DFT results

DFT (PBE) gives ZrAu2 (I4/mmm) a spin moment of Zr of 0.00 μB.
SCAN predicts that C15 ZrZn2 has a spin moment of Zr of 0.68 μB.
revTPSS predicts that Zr2Co (I4/mcm) has a spin moment of Zr of 0.00 μB and a spin moment of Co of 0.00 μB.
DFT (PBEsol) gives C15 ZrCo2 (Fd-3m) a spin moment of Zr of 0.00 μB and a spin moment of Co of 0.00 μB.
revTPSS gives C15 ZrFe2 (Fd-3m) a spin moment of Zr of 0.38 μB and a spin moment of Fe of 1.89 μB. Experimentally, ZrFe2 (Fd-3m) has an ordered moment of -0.32 μB (single crystal, for Zr, 4.2 K, polarized and unpolarized neutron diffraction) and an ordered moment of 1.56 μB (MgCu2 type, for Fe).
DFT (r2SCAN) gives B2 ZrCo (Pm-3m) a spin moment of Zr of 0.23 μB.
vdW-DF-cx gives ZrCl3 (P63/mcm) a spin moment of Zr of 0.00 μB.
revTPSS predicts that Zr3Al (Pm-3m) has a spin moment of Zr of 0.00 μB.
BLYP predicts that C15b ZrNi5 has a spin moment of Zr of 0.02 μB and a spin moment of Ni of 0.29 μB.